DFT results

Task: estimate the r2SCAN+rVV10 result for KLaSTe (space group R-3m, rhombohedral).
Answer: formation energy -1.94 eV per atom

Task: estimate the r2SCAN+D4 result for LaBi3O4Te2 (space group Cmcm).
Answer: net magnetic moment 0.00 μB per atom

In experiments on LiBF4 (P3121), the volume is 12.67 Å³/atom (200 K, diffraction).
Q: What does PBE0 give for LiBF4 (lithium tetrafluoroborate) (space group Cc, monoclinic)?
A: The volume is 13.9 Å³ per atom.

Task: estimate the evGW0 result for InAlF4 (space group P4/mbm).
Answer: calculated band gap 5.53 eV

Q: What does r2SCAN give for Ra2LuNbO6 (space group Fm-3m) (remark: without LO-TO splitting)?
A: The highest zone-center phonon frequency is 771 cm⁻¹.

Task: estimate the r2SCAN result for HgLi5Mg4 (space group P2/m, monoclinic).
Answer: net magnetic moment 0.00 μB per atom

Task: estimate the r2SCANh result for GaAl2P3 (space group P3m1).
Answer: formation energy -0.69 eV per atom

Q: What does r2SCAN give for Fe4S5Tl (space group C2/m, monoclinic)?
A: The largest atomic moment is 3.10 μB, the magnetisation is 0.00 T and the lead of parallel spins over the best other order is -386 meV per magnetic atom.

Q: What does r2SCAN+rVV10 give for Br3CGd3 (space group I4_132, cubic)?
A: The spin polarisation of a current along its best direction is 60 %, the largest altermagnetic splitting is 0.36 eV, the mean altermagnetic splitting is 0.060 eV and the lead of the best altermagnetic order over the best other is 4.7 meV per magnetic atom.

Q: What does PBE give for BiBr6Lu (space group R3, rhombohedral)?
A: The formation energy is -1.31 eV per atom.

Task: estimate the r2SCAN+U result for F4MnNa2O (space group Immm, orthorhombic).
Answer: density 2.85 g/cm³ and energy above competing phases 91 meV/atom

Q: What does r2SCAN+rVV10 give for Lu2SnTe4 (space group C2/m, monoclinic)?
A: The formation energy is -1.15 eV per atom.

In experiments on KCl (Fm-3m), the band gap is 8.69 eV.
Task: estimate the r2SCAN0 result for KCl (potassium chloride).
Answer: calculated band gap 7.57 eV

Q: What does r2SCAN give for Tl2HfCl6 (thallium hafnium chloride) (space group Fm-3m, cubic)?
A: The shear modulus is 9 GPa and the Young's modulus is 22 GPa.

Q: What does r2SCAN give for InLi5 (space group P6/mmm, hexagonal)?
A: The net magnetic moment is 0.00 μB per atom.

Measurements on AgBiS2 (matildite, P-3m1) find a density of 6.9 g/cm³.
Q: What does PBE give for AgBiS2 (silver bismuth sulfide) (space group I4_1/amd, tetragonal)?
A: The density is 6.90 g/cm³, the energy above competing phases is 55 meV/atom and the cohesive energy is 3.00 eV/atom.